## Ca3Zr2Ta2O12 in P-1
r2SCAN results
density: 5.76 g/cm³
energy above competing phases: 40 meV/atom
cohesive energy: 6.96 eV/atom

## TiWO4 in Cmmm
r2SCAN+rVV10 results
plasma frequency along a: 3.18 eV
plasma frequency along b: 2.28 eV
plasma frequency along c: 2.41 eV
highest plasma frequency of any direction: 3.18 eV

## PbZrSi2Se6 in P312
HSE06 results
calculated band gap: 1.9 eV

## HgSnSe3 in C222
r2SCAN+rVV10 results
energy of formation: -0.3 eV/atom

## CaSn2S2 in P-3m1
r2SCAN+rVV10 results
bulk modulus: 48 GPa

## LiGaO2 in Pna21
HSE06 results
calculated least direct gap: 5.09 eV
experiment: band gap 5.6 eV (powder, optical band gap)

## Nb3VN4 in P-6m2
r2SCAN results
energy of formation: -1.3 eV/atom

## TaCuSi in P4/nmm, (112) face
r2SCAN results
surface energy: 2.2 J/m2

## Cs2DyAg3Te4 in Pnma, (001) face
r2SCAN+rVV10 results
surface energy: 0.3 J/m2

## ordered Sr0.25Ca0.75Te in Pm-3m, gap: HSE06, wavelength: 248, period: 100, width: 30, height: 150
an index that was given by hand results
remark: with an index that was given by hand
wire-grid transmittance at 248 nm: 41 %
film's refractive index n at 248 nm: 2.79
film's extinction coefficient k at 248 nm: 1.60

## LiAlGe5 in C2
r2SCAN+rVV10 results
volume: 22 Å³/atom

## germanium disulfide in P42/nmc, (001) face
r2SCAN+rVV10 results
ionization energy: 5.9 eV

## magnesium hydride in P-3m1
r2SCAN+rVV10 results
volume: 11 Å³/atom
experiment: MgH2 (P42/mnm): volume 10.27 Å³/atom (diffraction)

## Ba8Pb3Bi4PtO24 in R-3, wavelength: 555, thickness: 200
r2SCAN+rVV10 results
yellowness b*: 18
chroma C*: 19
share of sunlight that a flat surface absorbs: 76 %
transmittance of daylight through a film 200 nm thick: 0.00 %
width of the hyperbolic range of photon energy: 0.00 eV
contrast of the reflectance between polarisations at 555 nm: 0 points

## Sc2Mg4N in P-3m1
r2SCAN results
shear modulus: 42 GPa
Young's modulus: 102 GPa

## CuMg3O4 in I41/acd
r2SCAN+U+rVV10 results
volume: 9 Å³/atom

## ZrTa3NbN6 in P6322, (11-20) face
r2SCAN results
surface energy: 2.4 J/m2

## CdSb2 in P21/c
r2SCAN+rVV10 results
lattice thermal conductivity along a at 300 K by the Boltzmann equation in r2SCAN: 2.41 W/(m K)
lattice thermal conductivity along b at 300 K by the Boltzmann equation in r2SCAN: 2.17 W/(m K)
lattice thermal conductivity along c at 300 K by the Boltzmann equation in r2SCAN: 3.22 W/(m K)
free path beyond which half of the heat is carried at 300 K by the Boltzmann equation in r2SCAN: 119.7 nm
mean lattice thermal conductivity with one isotope of each element at 300 K by the Boltzmann equation in r2SCAN: 2.59 W/(m K)
share of the heat-carrying phonons' scattering that is by four-phonon collisions at 300 K by the Boltzmann equation in r2SCAN: 16.0 %

## ordered Mg0.2Zn0.8S in I-4
HSE06 results
calculated band gap: 3.6 eV

## ordered Mg0.2Cd0.8Cu in P4/mmm, (210) face
r2SCAN results
surface energy: 1.1 J/m2

## BaZn2Sb2 in Pnma, (111) face
r2SCAN+rVV10 results
surface energy: 0.7 J/m2

## SrPtSb in P-6m2
r2SCAN+rVV10 results
bulk modulus: 70 GPa

## LiGeBS4 in I-4
DD-r2SCANH with spin-orbit coupling results
calculated band gap: 4.2 eV

## Hf2Rh5PtB in I4mm
r2SCAN results
mean linear thermal expansion at 300 K in the full quasi-harmonic approximation by r2SCAN: 7.9 10⁻⁶/K
share of the positive part of the expansion at 300 K that modes with a negative Grüneisen parameter cancel, by r2SCAN: 0.00 %
mismatch between 8 × 10⁻⁶/K and the mean linear thermal expansion from 300 to 1000 K by r2SCAN: 0.2 10⁻⁶/K